formula	space group	case	experimental value	method	remark	result
CrB3	R-3m, no. 166	cell parameters taken from WB3	-	HSE06	doubtful: the average over energy may be far from the value at the Fermi level itself, and can even change the other way	density of states within about 0.2 eV of the Fermi level 0.153 states/eV per atom
Zr4GeSi	I422, no. 97	-	-	HSE12	-	density of states within about 0.2 eV of the Fermi level 0.361 states/eV per atom
RuPdP	P4/nmm	-	-	optB86b-vdW	-	calculated band gap 0.0 eV
RhCu2In	P4/mmm, no. 123	+2.4% strain applied along the [001] axis	-	LDA	-	calculated band gap 0.0 eV
germanium	P-62m, no. 189	-	-	HISS	-	calculated band gap 0.0 eV
Hf3Zn2In	P4/mmm	-	-	HSE06	-	density of states within about 0.2 eV of the Fermi level 0.628 states/eV per atom
chalcopyrite BeSiAs2	I-42d, no. 122	-	-	r2SCAN	-	volume 19 Å³ per atom
In3RhGa2	Immm, no. 71	-	-	MACE-MPA-0 (machine-learned potential)	-	lowest optical phonon at the zone centre (negative if imaginary) 28.43 cm⁻¹
NiAlIn	F-43m, no. 216	-	-	LDA	-	energy of mixing from NiIn2 and NiAl2 in the Fm-3m structure 52.57 meV/atom
Sn2SiGe2	R3m, no. 160	under 4 GPa	-	r2SCAN	-	lattice constant a 4.143 Å; lattice constant c 51.26 Å; density 5.371 g/cm³; mean distance to the nearest neighbour 2.495 Å; shortest distance from Sn to its first shell of neighbours 2.534 Å; longest distance from Sn to its first shell of neighbours 2.751 Å
titanium trisulfide	P2_1/m, no. 11	-	volume 18.12 Å³/atom (293 K, diffraction)	rVV10	-	volume 19 Å³ per atom
Ir2In2B	Immm, no. 71	under 1.5 GPa	-	AM05	-	calculated band gap 0.0 eV
ScTiSnN	P-3m1, no. 164	-	-	HSE06	-	density of states within about 0.2 eV of the Fermi level 0.331 states/eV per atom
Ba4Tl3InAs4	Cm, no. 8	-	-	r2SCAN+D4	doubtful	mean electronic relative permittivity 11.70; long-wavelength refractive index (mean over directions) 3.421
scandium oxide	R-3, no. 148	-	Sc2O3 (Ia-3): Young's modulus 225 GPa (ceramic); Sc2O3 (cubic, Ia-3): shear modulus 90 GPa (293 K)	r2SCAN	-	shear modulus (Hill average) 86.63 GPa; Young's modulus (Hill average) 218.4 GPa; elastic constant C11 330.9 GPa; elastic constant C12 124.8 GPa; elastic constant C13 74.33 GPa
SrMgCdN2	I4mm, no. 107	cell parameters taken from SrMgZnN2	-	r2SCAN	-	lowest optical phonon at the zone centre (negative if imaginary) -228.1 cm⁻¹
BeMgCd2TeSe3	Cm, no. 8	-	-	PBEsol+D3	-	mean electron mass 0.12 electron masses
SnZn4Se5	I-4, no. 82	-	-	PBEsol	-	mean electron mass 0.54 electron masses
TaCo2Ni	P4/mmm, no. 123	-	-	r2SCAN	without LO-TO splitting	top optical phonon 277 cm⁻¹
SrMgIn2	Fm-3m, no. 225	-	-	optPBE-vdW	-	energy of formation -0.3 eV per atom
Ag2CdGeSeTe3	Cm, no. 8	+1% strain applied along the [100] axis	-	SG4	-	lowest optical phonon at the zone centre (negative if imaginary) 23.41 cm⁻¹
YHfZn2	P4/mmm, no. 123	-	-	PBEsol	-	resistivity times mean free path, ρλ (mean over directions) 17.39 10⁻¹⁶ Ω m²; resistivity times mean free path, ρλ (in the basal plane) 14.38 10⁻¹⁶ Ω m²; resistivity times mean free path, ρλ (along c) 29.88 10⁻¹⁶ Ω m²; Poisson's ratio (Hill average) 0.303; longitudinal speed of sound in a polycrystal 4.158 km/s; transverse speed of sound in a polycrystal 2.212 km/s
Ba4MgZn	P4/mmm, no. 123	-	-	HSE06	-	volume 48 Å³ per atom
In4P2AsSb	P3m1	at 4 GPa	-	vdW-DF2	without LO-TO splitting	top optical phonon 302 cm⁻¹